ordered Mg₀.₅Zn₀.₅O in P-4m2 (+2% biaxial strain in the (001) plane, other dimensions held) was studied in B3LYP, where its calculated smallest direct gap equals 3.754 eV. In the lab, Mg0.5Zn0.5O (alloy, P63mc) shows a band gap of 4.5 eV (film).